Computed values

At the GGA-PBEsol level, HgBeS<sub>2</sub> (Pmn2<sub>1</sub>) shows a mean electron mass of 0.21 m_e.
At the LDA level, MnGa4 (Im-3m) shows a density of states within about 0.4 eV of the Fermi level of 0.450 states/eV per atom and a largest spin moment on one atom of 0.887 μB. In experiments on it, the ordered moment is 0.8 μB (for Mn, at 1.5 K, by neutron powder diffraction, on a polycrystal).
According to HSE, NaHg2GaO4 (I-42m) has a calculated band gap of 1.23 eV.
At the PBEsol+DMFT level, PdFe<sub>4</sub>Hf (F-43m) shows a largest lasting moment of a d shell in the paramagnet of 1.575 μB and a largest instantaneous moment of a d shell of 2.268 μB.
At the LDA level, GaZn<sub>3</sub>Cu(010) (Cmcm) (5.7 Å thick film) (remark: doubtful) shows a density of states within about 0.2 eV of the Fermi level of 0.243 states/eV per atom.
According to BEEF-vdW, the (11-20) surface of SrCa2Mg2Ga2 (R-3m) (7.3 Å film) has a calculated band gap of 0.00 eV.
According to HSE, NaCNS(010) (Pnma) (10.0 Å thick film) has a calculated band gap of 5.15 eV.
At the HSE level, Al<sub>5</sub>Ag<sub>4</sub>(010) (P-1) (8.5 Å thick film) shows a density of states within about 0.2 eV of the Fermi level of 0.223 states/eV per atom.
According to r2SCAN+D3(BJ), Sc<sub>2</sub>YH<sub>3</sub>I<sub>6</sub> (Cm) has a calculated band gap of 2.44 eV.
At the optPBE-vdW level, PtBaTeO<sub>6</sub>(11-20) (P312) (7.9 Å thick film) (remark: doubtful: it includes the strain energy of another functional's geometry) shows a surface energy of 1.41 J/m2.
According to r²SCAN, Vac<sub>Cd</sub><sup>0</sup> (next to 1 S and 3 Te) in Cd<sub>3</sub>Mg<sub>3</sub>S<sub>4</sub>Te<sub>2</sub> (P3m1) (calculated in a cell of 48 atoms) has a calculated gap between filled and empty levels of 0.000 eV.
At the r²SCAN level, Si<sub>Pd</sub> in Pd (palladium) (1 in every 27 substituted) shows a substitution energy of -1.96 eV.
At the r2SCAN+SOC level, the (110) surface of Zr4Ru (I4/m) (11.0 Å film) shows a density of states within about 0.2 eV of the Fermi level of 0.974 states/eV per atom.
At the HSE level, Rh<sub>5</sub>Ir<sub>3</sub>(110) (P4/mmm) (9.5 Å thick film) (remark: doubtful: it includes the strain energy of another functional's geometry) shows a surface energy of 2.96 J/m2.
At the HSE06+D3 level, InYSe<sub>3</sub> (Cm) shows a lattice constant a of 7.177 Å, a lattice constant b of 4.143 Å, a lattice constant c of 9.737 Å, a density of 5.054 g/cm³, a mean distance to the nearest neighbour of 2.645 Å and a mean distance from Se to its nearest neighbour of 2.643 Å.
According to GGA-PBEsol, Zn substituting for Mn in MnFe2Si (Fm-3m) (1 in 8) has a substitution energy of 0.26 eV.